DFT results

Q: What does r2SCANh+SOC give for trigonal AlScN2 in P3m1?
A: The calculated band gap is 4.35 eV.

Task: estimate the GLLB-SC result for triclinic SnZnCu2S3Se in P1.
Answer: calculated band gap 1.00 eV

Q: What does PBE give for tetragonal NiCoBa2Se4 in P4mm?
A: The calculated band gap is 0.00 eV.

Task: estimate the PBEsol result for ScAlO3 in R32 (+1.5% uniaxial strain along [0001], other dimensions held).
Answer: calculated band gap 4.41 eV

Task: estimate the PBE result for a sheet of Bi4Te3Se3 (under an in-plane biaxial strain of +1.5%).
Answer: calculated band gap 0.72 eV

Q: What does HSE06 give for beta-trigermanium tetranitride?
A: The calculated band gap is 3.47 eV.

Task: estimate the GW (G0W0@LDA) result for B2 rubidium chloride ((110) plane strained biaxially by -0.5%).
Answer: calculated band gap 7.76 eV
Measurements on unstrained RbCl (NaCl type, Fm-3m) find a band gap of 8.2 eV.

Task: estimate the revPBE+D3(BJ) result for rhombohedral Hg2PCl in R3m.
Answer: calculated band gap 0.00 eV

Q: What does HSE06@PBE give for columbite-type tin(IV) oxide (+2% (010) biaxial strain, out-of-plane dimension fixed)?
A: The calculated band gap is 2.49 eV.
Experimentally, SnO2 (Pbcn) has a band gap of 3.74 eV (film, optical transmission).

Q: What does r2SCAN give for hexagonal ThK2F6 in P-62m?
A: The calculated band gap is 7.25 eV.

Task: estimate the HSE06@PBE result for In3GaP4 in Pmm2 (+1.5% biaxial strain in the (001) plane).
Answer: calculated band gap 1.40 eV
In experiments on In0.75Ga0.25P (P63mc), the band gap is 1.6 eV (nanostructure, 10 K, photoluminescence assigned to band-to-band emission).

Q: What does PW91 give for rhombohedral Pt3Fe2 in R-3m (spin-unpolarized)?
A: The calculated band gap is 0.00 eV.

Q: What does r2SCAN+D3(BJ) give for trigonal SbGaP2 in P3m1?
A: The calculated band gap is 0.00 eV.

Task: estimate the HSE06 result for trigonal TiSi3O8 in P3m1.
Answer: calculated band gap 5.99 eV

Task: estimate the r2SCAN result for trigonal Ge4S3SeTe4 in P3m1.
Answer: calculated band gap 0.00 eV

Q: What does PBE give for monoclinic Sn2GeSi3N8 in Pm?
A: The calculated band gap is 1.83 eV.